Calculated properties

Formula & Space group & System & Theory & Result & measured \\
\hline
ThCr$_2$B$_6$ & #71 & under uniaxial strain of -3% in the [001] direction & r2SCAN & lattice parameter a 3.119 Å; lattice parameter b 6.611 Å; c-axis lattice parameter 8.091 Å; mass density 7.980 g/cc; mean nearest-neighbour distance 1.929 Å; minimum first-shell coordination distance d$_{min}$ of Th 2.831 Å & ThCr2B6 (Immm): a = 3.158, b = 6.591, c = 8.364 Å (X-ray diffraction, on the paper's own axes) \\
Zr$_3$V$_2$S$_2$Se$_8$ & #156 & - & PBE+D3(BJ) & lattice parameter a 3.576 Å; c-axis lattice parameter 29.11 Å; mass density 5.519 g/cc; mean nearest-neighbour distance 2.574 Å & - \\
CoNi3Si4 & Pm & - & PBEsol & lattice parameter a 5.158 Å; lattice parameter b 3.222 Å; c-axis lattice parameter 5.638 Å; mass density 6.155 g/cc; mean nearest-neighbour distance 2.257 Å; conventional unit-cell parameter β 90.15 deg & - \\
Sc$_2$In$_3$GaN$_6$ & #99 & under uniaxial strain of -2.4% in the [001] direction & PBE & lattice parameter a 3.276 Å; c-axis lattice parameter 13.43 Å; mass density 6.780 g/cc; mean nearest-neighbour distance 2.183 Å; minimum first-shell coordination distance d$_{min}$ of Sc 2.079 Å; maximum first-shell bond length around scandium 2.316 Å & - \\
Cs$_2$Pb$_2$Br$_3$I$_3$ & #47 & under 0.5 GPa pressure & PBEsol & lattice parameter a 5.801 Å; lattice parameter b 6.029 Å; c-axis lattice parameter 12.46 Å; mass density 4.956 g/cc; mean nearest-neighbour distance 3.217 Å; minimum first-shell coordination distance d$_{min}$ of Cs 4.165 Å & - \\
Pt$_2$CdZn & #123 & - & PBE & lattice parameter a 2.947 Å; c-axis lattice parameter 7.376 Å; mass density 14.72 g/cc; mean nearest-neighbour distance 2.725 Å & a = 2.9, c = 7.24 Å (diffraction) \\
Nb$_2$O$_5$ & #65 & under uniaxial strain of +1.6% in the [100] direction & PBEsol & lattice parameter a 3.891 Å; lattice parameter b 12.92 Å; c-axis lattice parameter 3.852 Å; mass density 4.558 g/cc; mean nearest-neighbour distance 1.936 Å; minimum first-shell coordination distance d$_{min}$ of O 1.900 Å & unstrained Nb2O5 (phase not stated): density = 4.47 g/cm³ (theoretical (fully dense)) \\
Ga$_3$Al$_3$As$_2$Sb$_4$ & #8 & -0.8% biaxial strain parallel to (100) & r2SCAN & lattice parameter a 22.03 Å; lattice parameter b 4.194 Å; c-axis lattice parameter 6.912 Å; mass density 4.822 g/cc; mean nearest-neighbour distance 2.522 Å; minimum first-shell coordination distance d$_{min}$ of Sb 2.620 Å & - \\
MoSSe & - & isolated sheet & PBE & lattice parameter a 3.251 Å; mean nearest-neighbour distance 2.459 Å; thickness t measured between outermost atomic centres 3.234 Å & - \\
NiAs-type MoN & - & +2.25% biaxial strain parallel to (0001) & PBEsol & lattice parameter a 2.889 Å; c-axis lattice parameter 5.571 Å; mass density 9.067 g/cc; mean nearest-neighbour distance 2.173 Å; minimum first-shell coordination distance d$_{min}$ of N 2.173 Å; maximum first-shell bond length around nitrogen 2.173 Å & unstrained MoN (hexagonal): density = 9.2 g/cm³ (298 K) \\
BaHfNi$_4$Al$_6$ & #191 & under uniaxial strain of -3% in the [1$\bar{1}$00] direction & PBEsol & lattice parameter a 5.170 Å; c-axis lattice parameter 7.976 Å; mass density 6.275 g/cc; mean nearest-neighbour distance 2.540 Å; minimum first-shell coordination distance d$_{min}$ of Ni 2.430 Å; maximum first-shell bond length around nickel 2.588 Å & - \\
YScN$_2$ & #123 & under uniaxial strain of +1.6% in the [110] direction & PBE & lattice parameter a 3.369 Å; c-axis lattice parameter 4.705 Å; mass density 5.035 g/cc; mean nearest-neighbour distance 2.352 Å; minimum first-shell coordination distance d$_{min}$ of Sc 2.352 Å; maximum first-shell bond length around scandium 2.405 Å & - \\
Ru$_8$CuAl$_7$ & #139 & +0.5% biaxial strain parallel to (001) & r2SCAN & lattice parameter a 8.468 Å; c-axis lattice parameter 5.918 Å; mass density 8.305 g/cc; mean nearest-neighbour distance 2.572 Å; minimum first-shell coordination distance d$_{min}$ of Al 2.581 Å; maximum first-shell bond length around aluminum 2.602 Å & - \\
PbTiO$_3$ & #160 & - & PBEsol & lattice parameter a 5.561 Å; c-axis lattice parameter 6.897 Å; mass density 8.175 g/cc; mean nearest-neighbour distance 1.996 Å; closest interatomic contact involving lead 2.508 Å & PbTiO3 (P4mm): density = 7.9 g/cm³ (single crystal) \\
RuPt & P-6m2 & at 2 GPa & r2SCAN & lattice parameter a 2.753 Å; c-axis lattice parameter 4.382 Å; mass density 17.10 g/cc; mean nearest-neighbour distance 2.707 Å; minimum first-shell coordination distance d$_{min}$ of Pt 2.707 Å; maximum first-shell bond length around platinum 2.753 Å & - \\
TiTaNbO$_6$ & #12 & - & PBEsol & lattice parameter a 8.924 Å; lattice parameter b 6.877 Å; c-axis lattice parameter 7.285 Å; mass density 6.829 g/cc; mean nearest-neighbour distance 1.966 Å; conventional unit-cell parameter β 114.7 deg & - \\
MnB$_2$ & #191 & +1.5% biaxial strain parallel to (0001) & PBEsol & lattice parameter a 3.034 Å; c-axis lattice parameter 2.860 Å; mass density 5.575 g/cc; mean nearest-neighbour distance 1.922 Å; minimum first-shell coordination distance d$_{min}$ of Mn 2.261 Å; maximum first-shell bond length around manganese 2.261 Å & unstrained MnB2 (P6/mmm): a = 3.007, c = 3.037 Å (diffraction), density = 5.3 g/cm³ \\
SnGe & #44 & - & PBEsol & lattice parameter a 4.318 Å; lattice parameter b 4.324 Å; c-axis lattice parameter 30.65 Å; mass density 5.552 g/cc; mean nearest-neighbour distance 2.611 Å & - \\
CdCl2-type NiCl$_2$ & #166 & - & rev-vdW-DF2 & lattice parameter a 3.449 Å; c-axis lattice parameter 16.96 Å; mass density 3.695 g/cc; mean nearest-neighbour distance 2.384 Å; closest interatomic contact involving nickel 2.384 Å & a = 3.465, c = 17.304 Å (single crystal, single-crystal X-ray diffraction), density = 3.51 g/cm³ (hexagonal) \\
ZrTa$_5$C$_6$ & #10 & -1% biaxial strain parallel to (001) & PBEsol & lattice parameter a 5.425 Å; lattice parameter b 3.135 Å; c-axis lattice parameter 7.812 Å; mass density 13.35 g/cc; mean nearest-neighbour distance 2.214 Å; minimum first-shell coordination distance d$_{min}$ of Ta 2.199 Å & - \\
CsGeI$_2$Br & #47 & +1% biaxial strain parallel to (001) & PBEsol & lattice parameter a 4.379 Å; lattice parameter b 5.470 Å; c-axis lattice parameter 7.923 Å; mass density 4.718 g/cc; mean nearest-neighbour distance 3.088 Å; minimum first-shell coordination distance d$_{min}$ of Cs 3.961 Å & - \\
FeZnTi$_2$O$_6$ & #1 & - & PBE+U & lattice parameter a 5.120 Å; lattice parameter b 5.131 Å; c-axis lattice parameter 5.552 Å & - \\
In$_3$GaP$_4$ & #160 & - & PBEsol & lattice parameter a 4.080 Å; c-axis lattice parameter 40.07 Å; mass density 4.641 g/cc; mean nearest-neighbour distance 2.470 Å; minimum first-shell coordination distance d$_{min}$ of P 2.353 Å; maximum first-shell bond length around phosphorus 2.550 Å & - \\
B$_8$N$_7$P & #8 & - & PBE & lattice parameter a 8.809 Å; lattice parameter b 2.646 Å; c-axis lattice parameter 9.232 Å; mass density 3.379 g/cc; mean nearest-neighbour distance 1.591 Å; conventional unit-cell parameter β 100.1 deg & - \\
Te$_2$V$_2$O$_9$ & #43 & -1% biaxial strain parallel to (001) & PBE & lattice parameter a 6.913 Å; lattice parameter b 28.76 Å; c-axis lattice parameter 7.258 Å; mass density 4.613 g/cc; mean nearest-neighbour distance 1.791 Å; minimum first-shell coordination distance d$_{min}$ of V 1.622 Å & Te2V2O9 (Fdd2): a = 6.794, b = 28.01, c = 7.218 Å (diffraction, on the paper's own axes) \\
SnC & #186 & - & r2SCAN & lattice parameter a 3.569 Å; c-axis lattice parameter 11.67 Å; mass density 6.746 g/cc; mean nearest-neighbour distance 2.185 Å; minimum first-shell coordination distance d$_{min}$ of Sn 2.184 Å; maximum first-shell bond length around tin 2.192 Å & - \\
Cu$_2$O & #166 & - & PBEsol & lattice parameter a 6.317 Å; c-axis lattice parameter 10.53 Å; mass density 3.919 g/cc; mean nearest-neighbour distance 1.837 Å; minimum first-shell coordination distance d$_{min}$ of O 1.828 Å; maximum first-shell bond length around oxygen 1.882 Å & Cu2O (cubic, Pn-3m): density = 6 g/cm³ \\
In$_2$AlP$_2$As & #8 & under uniaxial strain of -1% in the [010] direction & PBEsol & lattice parameter a 13.62 Å; lattice parameter b 4.059 Å; c-axis lattice parameter 5.831 Å; mass density 4.479 g/cc; mean nearest-neighbour distance 2.442 Å; minimum first-shell coordination distance d$_{min}$ of Al 2.360 Å & - \\
TaNb3Sb4 & Pmm2 & - & PBE & lattice parameter a 3.722 Å; lattice parameter b 3.757 Å; c-axis lattice parameter 12.27 Å; mass density 9.161 g/cc; mean nearest-neighbour distance 2.806 Å & - \\
Co$_8$Ge$_5$Si$_3$ & #146 & under 3 GPa pressure & PBE & lattice parameter a 6.399 Å; c-axis lattice parameter 15.78 Å; mass density 8.180 g/cc; mean nearest-neighbour distance 2.335 Å; minimum first-shell coordination distance d$_{min}$ of Co 2.313 Å; maximum first-shell bond length around cobalt 2.877 Å & - \\
V12AlSn3 & Pmmm & +0.75% biaxial strain in the (100) plane & r2SCAN & lattice parameter a 4.868 Å; lattice parameter b 4.972 Å; c-axis lattice parameter 9.797 Å; mass density 6.964 g/cc; mean nearest-neighbour distance 2.471 Å; minimum first-shell coordination distance d$_{min}$ of Al 2.649 Å & - \\
Ga$_3$AlN$_4$ & #6 & -2.25% biaxial strain parallel to (001) & PBEsol & lattice parameter a 5.027 Å; lattice parameter b 3.094 Å; c-axis lattice parameter 5.563 Å; mass density 5.608 g/cc; mean nearest-neighbour distance 1.901 Å; minimum first-shell coordination distance d$_{min}$ of Ga 1.918 Å & - \\